Calculated properties

Within HISS, SrCa3Pt2Pd (space group R-3m) (R-3m order with 25% unlike pairs) (remark: doubtful: it includes the strain energy of another functional's geometry) is found to have a relative energy taking the R3m atomic ordering with 50% unlike-species pairs as zero of 12.73 meV/atom.
NbMo11 (space group Immm, orthorhombic) was studied in rMS-RPBEl, where its average DOS within approximately ±0.4 eV of the Fermi level equals 0.570 states/eV per atom.
Within SevenNet-l3i5 (machine-learned potential), CsBH2F2 (space group P-4m2) (Pmm2 order with 0% unlike pairs) is found to have an atomic volume of 19 Å³ per atom.
Within GAM, In3Al2N2P3 (space group R3m) is found to have a ΔEf of 0.1 eV atom⁻¹.
Os2Sb2TeS (space group P-1, triclinic) (-3.6% uniaxial strain along [010]) was studied in BLYP, where its hole effective mass (harmonic mean over directions) equals 0.655 m₀.
Within LDA+SOC, MnPd4CuGa2 (space group P4/mmm, tetragonal) is found to have an average DOS within approximately ±0.4 eV of the Fermi level of 0.424 states/eV per atom, a maximum site-projected spin moment of 3.557 Bohr magnetons and a maximum on-site orbital magnetic moment (absolute value) of 0.009 Bohr magnetons.
Within r2SCAN, SrCaSnO4 (space group Cmcm, orthorhombic) is found to have a calculated E_gap of 3.6 eV.
HfNb3In2 (space group P1) was studied in HSE06, where its average DOS within approximately ±0.4 eV of the Fermi level equals 0.538 states/eV per atom.
Within HSE06@PBE, NaBaSnNbO6 (space group F-43m, cubic) is found to have a calculated direct gap Eg,dir of 5.351 eV.
TiNiSi-type MnCoSi (+1% uniaxial strain along [010]) was studied in TM, where its calculated E_gap equals 0.0 eV.
Sc4P2SbAsO16 (space group Immm, orthorhombic) (-1.2% uniaxial strain along [010]) was studied in r2SCAN, where its unit-cell edge length a equals 6.360 Å, its unit-cell parameter b equals 6.598 Å, its unit cell dimension c equals 11.74 Å, its crystallographic density Dx equals 4.681 g/cm³, its mean nearest-neighbor separation equals 1.809 Å and its minimum distance from Sb to its nearest neighbors equals 1.893 Å.
Within HSE06, LiReO4 (space group I41cd) is found to have a calculated E_gap of 6.0 eV.
Within EAM (force field), TiMo4Al (space group C2/m, monoclinic) is found to have a lowest ω_opt(Γ) (< 0 if imaginary) of 134.4 1/cm.
SrAgAs (space group P-6m2, hexagonal) was studied in PET-MAD-S 1.6 (machine-learned potential), where its atomic volume equals 25 Å³ per atom. Experimentally, SrAgAs (P63/mmc) has a volume of 24.55 Å³/atom (diffraction).
Within r2SCAN, A15 Cr3Ge (+1% uniaxial strain along [111]) is found to have an atomic volume of 12 Å³ per atom.
germanium tetrafluoride (space group C2/c, monoclinic) was studied in r2SCAN+D3(BJ), where its electron effective mass m* equals 0.71 m₀.
Within PBEsol, La6GeAs2 (space group Amm2, orthorhombic) (remark: doubtful: it relaxed to a cell whose proportions differ from the given one's by over 8%) is found to have an average DOS within approximately ±0.2 eV of the Fermi level of 1.153 states/eV per atom.
Within r2SCAN, Zr3TiSe4 (space group Fdd2) (-2.4% biaxial strain in the (100) plane) is found to have a unit-cell edge length a of 12.48 Å, a unit-cell parameter b of 14.20 Å, a unit cell dimension c of 6.851 Å, a crystallographic density Dx of 6.974 g/cm³, a mean nearest-neighbor separation of 2.668 Å and a minimum distance from Se to its nearest neighbors of 2.643 Å.
Within PBEsol, Ni3CoPt4 (space group C2/m) is found to have a ΔEf of -0.1 eV atom⁻¹.
AgAuGa2Te8 (space group P-1) was studied in HSE06 (remark: doubtful: it relaxed to a cell whose proportions differ from the given one's by over 8%), where its calculated direct gap Eg,dir equals 0.392 eV.
Within rev-vdW-DF2, CuBiO2 (space group P21/m) is found to have a bulk modulus B0 of 51 GPa.
Within PET-MAD-S 1.6 (machine-learned potential), InAl3SbAs3 (space group P3m1) (+1% biaxial strain in the (0001) plane) is found to have an atomic volume of 26 Å³ per atom.
hexagonal tungsten disilicide (-1% uniaxial strain along [0001]) was studied in M06-2X, where its calculated direct gap Eg,dir equals 3.344 eV and its median optical transition energy E_med equals 6.757 eV.
Within rVV10, carbon dioxide (space group C2/c, monoclinic) (at 3 GPa) is found to have a hole effective mass (harmonic mean over directions) of 2.602 m₀.
NbC (space group Immm) was studied in r2SCAN, where its ΔEf equals -0.7 eV atom⁻¹. Experimentally, NbC (cubic, Fm-3m) has a formation enthalpy of -138.1 kJ/mol, or -0.7157 eV/atom (298 K).
Within PBEsol, BaZn2O3 (space group Immm) is found to have a S-wave velocity of the polycrystalline material of 2.850 km/s and an elastic Debye temperature θD of 402.4 K.
Ba3CaRu2S9 (space group P-3m1, trigonal) was studied in HSE06, where its average DOS within approximately ±0.4 eV of the Fermi level equals 0.494 states/eV per atom.
Hf2N2Se (space group P63/mmc, hexagonal) was studied in LDA (remark: doubtful: it includes the strain energy of another functional's geometry), where its ΔEf equals -2.2 eV atom⁻¹.
Li2PtCl6 (space group Fm-3m, cubic) was studied in r2SCAN, where its electron effective mass m* equals 0.57 m₀.
Within HSEsol, CsHgN3O6 (space group R3) (-3% biaxial strain in the (0001) plane) is found to have a calculated direct gap Eg,dir of 3.688 eV.
Within DSH, CCl3F3Si (space group C2/m, monoclinic) (at 2 GPa) is found to have a calculated direct gap Eg,dir of 10.36 eV.
WC-type zirconium monotelluride (+2.4% uniaxial strain along [11-20]) was studied in PET-OMAD-S (machine-learned potential), where its atomic volume equals 24 Å³ per atom. Experiment gives unstrained ZrTe (P-6m2) a volume of 23.68 Å³/atom (diffraction).